Calculated properties

HISS run on InGa₂BAs₄ in R3m (remark: doubtful) finished: calculated energy band gap = 0.40 eV
DFT (PBEsol) run on Mn₃FeAl₄ in P4/mmm, biaxially strained by -1.5% in the (110) plane finished: V/N = 12.0 A^3/atom
DFT (PBEsol) run on RhNi₂Al₃ in P-3m1 finished: E_form = -0.77 eV atom⁻¹
HSE06 hybrid DFT run on Rb₂KTlCl₄ in P2/m finished: V/N = 35.1 A^3/atom
DFT-LDA run on fcc platinum, [001] axis strained by +3%, remaining dimensions unchanged finished: N(E) within ~0.2 eV of EF = 1.803 states/eV per atom, average band velocity magnitude at EF = 4.257 10⁵ m/s, E_strain = 14.99 meV per atom, σ (uniaxial, tension positive) = 10.40 GPa
DFT (PBEsol) run on SrCuO₆I in P312, [1-100] axis strained by +1.5%, remaining dimensions unchanged (remark: doubtful: two programs disagree under PBEsol) finished: net spin moment = 0.22 μB per atom
DFT (PBEsol) run on H₄NF-III, shear strain of +3% between the [110] and [001] directions (remark: without LO-TO splitting) finished: top zone-centre optical mode = 3038 cm^-1; vs measured: unstrained H4NF (P63mc): highest zone-centre phonon 2876 cm⁻¹ (powder, Raman spectroscopy)
PET-OMAD-S (machine-learned potential) run on Mg₂AgInSe₄ in I-42m finished: single-crystal elastic constant C44 = 20.74 GPa, Poisson's ratio (Hill) = 0.366, polycrystalline P-wave velocity = 3.841 km/s, transverse elastic wave velocity in the polycrystal = 1.763 km/s, ΘD (elastic) = 198.0 K
PET-MAD-S 1.6+D3(BJ) (machine-learned potential) run on TeAsCl in P6₃mc, -2.4% axial strain in the [1-100] direction finished: V/N = 26.5 A^3/atom
PET-MAD-S 1.6 (machine-learned potential) run on Pd₅Ga in P-62m finished: GH = 26.04 GPa, polycrystalline Young's modulus (Hill) = 74.08 GPa, single-crystal elastic constant C11 = 197.1 GPa, single-crystal elastic constant C12 = 153.9 GPa, single-crystal elastic constant C13 = 122.6 GPa, single-crystal elastic constant C33 = 235.3 GPa
PET-OMat-S (machine-learned potential) run on Pb4SSe2Te in P2/m, +1.6% biaxial strain in the (001) plane finished: V/N = 31.0 A^3/atom
r2SCAN meta-GGA run on V₃C₂Si in P6₃/mmc finished: ρ(300 K) = 40.6 uOhm cm